Task: estimate the r2SCAN result for thorium dodecaboride (ThB$_{12}$) (Fm$\bar{3}$m).
Answer: K$_{0}$ 234 GPa

Task: estimate the r2SCAN result for Mg$_{2}$BN$_{2}$Cl (R$\bar{3}$m).
Answer: calculated density 2.53 g/cc, energy above the convex hull of competing phases 0 meV atom⁻¹ and cohesive energy 4.80 eV atom⁻¹
As measured, Mg2BN2Cl (orthorhombic) has a density of 2.385 g/cm³ (powder, X-ray density).

Task: estimate the HSEsol result for tellurium(IV) oxide (TeO$_{2}$) (Fdd2).
Answer: calculated band gap 4.48 eV
As measured, TeO2 (P41212) has a band gap of 3.58 eV (powder, 295 K, diffuse reflectance).

Q: What does G0W0@r²SCAN give for Ra$_{3}$Ti$_{2}$SnO$_{9}$ (P$\bar{3}$m1) (start: r²SCAN, carriers: holes)?
A: The assured hole density-of-states effective mass (G0W0) is 1.42 m_0, the p-type Fermi surface complexity factor N$_{v}$*K* from G0W0 is 1.2 and the assured hole Fermi-surface complexity factor N$_{v}$*K* at the G₀W₀ level is 1.2.

Q: What does r2SCAN give for the (10$\bar{1}$1) facet of Ti$_{2}$InN MAX phase?
A: The γ$_{surf}$ is 1.69 J/m².

Q: What does r2SCAN give for ScTi4N5 (Immm)?
A: The r2SCAN resistivity of a square wire of width 8 nm at 300 K, including any spin-orbit correction is 26.3 μΩ-cm, the Drude momentum relaxation time of electrons at 300 K in r2SCAN, with any spin-orbit coupling correction included is 5.5 fs, the phonon contribution to the resistivity at 77 K from Ziman's formula with the r2SCAN functional and any spin-orbit coupling (SOC) correction is 1.96 μΩ-cm, the plasma frequency (r2SCAN, with any SOC correction) is 6.08 eV, the relative increase in electron-phonon resistivity with temperature at 300 K in r²SCAN (spin-orbit correction included, if any) is 0.434 % per K and the resistivity anisotropy ρ$_{max}$/ρ$_{min}$ (r2SCAN, with any spin-orbit correction) is 1.34.

Q: What does HSE06 give for type-I clathrate elemental tin?
A: The volume is 39.5 A^3/atom.
In the lab, Sn (I41/amd) shows a volume of 27.05 Å³/atom (diffraction).

Q: What does PBEsol give for zinc blende magnesium selenide?
A: The K$_{0}$ is 47 GPa.
As measured, MgSe (Fm-3m) has a bulk modulus of 62.8 GPa (powder, energy-dispersive X-ray diffraction under pressure).

Q: What does DD-r²SCANH with spin-orbit coupling give for 4H-gallium mononitride?
A: The calculated band gap is 3.53 eV.
Measurements on GaN (2H, P63mc) find a band gap of 3.44 eV (direct).

Task: estimate the r2SCAN result for Ni$_{4}$Be$_{4}$P (R3m).
Answer: magnetic moment 0.00 Bohr magnetons per atom

Q: What does r2SCAN give for the (011) surface of TbReCo (Imma)?
A: The γ$_{surf}$ is 2.27 J/m².

Task: estimate the r²SCAN+U result for sodium vanadium trioxide (NaVO$_{3}$) (Amm2) (remark: without LO-TO splitting).
Answer: highest-frequency Γ mode without LO–TO splitting 848 cm⁻¹

Q: What does r²SCAN+U give for Pt$_{2}$VO$_{6}$ (C2/m)?
A: The volume is 11.0 A^3/atom.

Q: What does r2SCAN give for the (131) surface of HfWRe2N6 (Amm2)?
A: The γ$_{surf}$ is 2.53 J/m².

Q: What does r2SCAN give for V$_{3}$W (Fm$\bar{3}$m)?
A: The elastic shear modulus is 57 GPa and the Young's modulus is 156 GPa.

Q: What does PBEsol give for ZrSn$_{2}$O$_{6}$ (Cmmm)?
A: The elastic shear modulus is 90 GPa and the Young's modulus is 234 GPa.

Q: What does HSE06 give for K$_{2}$YHf$_{2}$O$_{2}$N$_{3}$ (R$\bar{3}$m)?
A: The calculated minimum direct band gap is 3.61 eV.

Task: estimate the strained cells' levels (r²SCAN, without spin-orbit coupling) result for NbCoSn (F$\bar{4}$3m) (temperature: 300, bands: hse06, carriers: holes, doping: 19).
Answer: deformation potential E$_{def}$ of the valence band 1.3 eV

Q: What does r²SCAN+rVV10 give for Mg6As3P (Ia-3)?
A: The K$_{0}$ is 57 GPa.

Q: What does a learned potential, harmonic, on a structure that the potential relaxed and DFT didn't give for TaVO$_{5}$ (Pnma)?
A: The lowest zone-center optical phonon frequency (MLIP, imaginary shown as negative) is -36 cm⁻¹, the maximum phonon frequency at Γ from a machine-learned interatomic potential (no NAC) is 1088 cm⁻¹, the lowest cell-doubling zone-boundary phonon frequency (MLIP, imaginary modes shown as negative) is -39 cm⁻¹, the largest imaginary phonon frequency from a machine-learning potential (given as negative, 0 if none) is -39 cm⁻¹ and the highest phonon frequency from a machine-learned interatomic potential is 1089 cm⁻¹.

Task: estimate the r²SCAN+rVV10 result for the (100) surface of Tl2SiTe4 (Pnma).
Answer: γ$_{surf}$ 0.28 J/m²

Q: What does Boltzmann equation in r²SCAN give for NaYCd$_{2}$S$_{4}$ (P$\bar{3}$m1) (temperature: 300)?
A: The directionally averaged lattice thermal conductivity κ$_{L}$ at 300 K from the r2SCAN phonon BTE is 3.64 W/m·K, the lowest directional κ$_{L}$ at 300 K (r2SCAN) is 1.95 W/m·K, the κ$_{ph}$ anisotropy (most conductive over least conductive direction) at T = 300 K in r2SCAN is 2.3, the mean relative phonon linewidth at 300 K (r2SCAN) is 2.9 % and the relative coherence contribution to the lattice thermal conductivity at 300 K (BTE, r2SCAN) is 3.26 %.

Task: estimate the r2SCAN result for Li$_{2}$GeSe$_{3}$ (Amm2).
Answer: magnetic moment 0.00 Bohr magnetons per atom

Q: What does r²SCAN+rVV10 give for Pt2HfS4 (I41/a)?
A: The elastic shear modulus is 46 GPa and the Young's modulus is 125 GPa.